DFT results

Crystal	Space group	Case	Functional	V/N [A^3/atom]	experiment
AlGa3NAs3	No. 6	-	r2SCAN meta-GGA	19.3	-
HfZn	P4/mmm	-	HSE06 hybrid DFT	18.0	-
Mg5Y	Cmmm	-	MEAM (force field)	24.1	-
Mg4TeSe3	Pm-3m	+1% biaxial strain in the (111) plane	HSE06 hybrid DFT	22.2	-
B4NP3	No. 156	-	r2SCAN+rVV10	10.3	-
scheelite LaNbO4	-	-	TM	14.0	LaNbO4 (C2/c): volume 13.95 Å³/atom (diffraction)
chalcopyrite MgSiAs2	-	-3% biaxial strain parallel to (001)	r2SCAN+D3(BJ)	22.5	-
KNaPb2Br6	No. 146	-	PET-OMat-S+D3(BJ) (machine-learned potential)	35.4	-
TiTa2Mo6	No. 162	-	HSE12s+SOC	15.9	-
Ti2PdSi2	No. 71	-	DFT-LDA	14.4	-
Ca2HfSe4	No. 139	-	OFR2	27.1	-
MoPt2-type VPt2	-	-	r2SCAN+SOC	14.4	volume 14.39 Å³/atom (diffraction)
ScRhCuAl	No. 216	-	DFT (PBEsol)	14.6	-
Nb11Cu	No. 71	-	SevenNet-0 (machine-learned potential)	17.9	-
AuIrS2	No. 166	under uniaxial strain of +1% in the [0001] direction	r2SCAN meta-GGA	19.3	-
skippenite (Bi2Se2Te)	-	-	r2SCAN+D4	31.1	volume 29.43 Å³/atom (diffraction)
Ru2PtNi	Pmm2	-	DFT (PBEsol)	13.1	-
pyrochlore Lu2Zr2O7	No. 227	-	MACE-MPA-0 (machine-learned potential)	13.0	-
Fe5Pt	No. 65	-	EAM (force field)	11.5	-
NaCaBN2	No. 119	-	DFT (PBEsol)	17.5	-
Au2HgSiTe4	No. 121	-	LDA+U	29.6	-
LaTaNbAu2	No. 119	-	PET-OMAD-S (machine-learned potential)	21.2	-
RbNaZnS2	No. 15	-	PET-OMat-S+D3(BJ) (machine-learned potential)	24.9	-
Y2Mn2FeCoGe4	C222	-	r2SCAN+rVV10	16.9	-
Li3Ta2NbO9	No. 65	-	DFT (PBEsol)	12.1	-
RbMgTlF4	I4mm	-2.4% biaxial strain in the (001) plane	r2SCAN meta-GGA	15.9	-
Mn2SiMoC4	No. 156	-	r2SCAN meta-GGA	11.4	-
YScNb2O8	No. 82	-	DFT (PBEsol)	11.4	-
alpha-ThSi2-type LaSi2	-	-	TPSS	21.4	-
SnGe2Si7	R3m	-	r2SCAN meta-GGA	22.0	-
CdTi	No. 187	-	optB88-vdW	19.2	CdTi (P4/nmm): volume 18.88 Å³/atom (diffraction)
BaLaS2F	No. 129	-0.5% biaxial strain parallel to (100)	r2SCAN+D4	25.8	-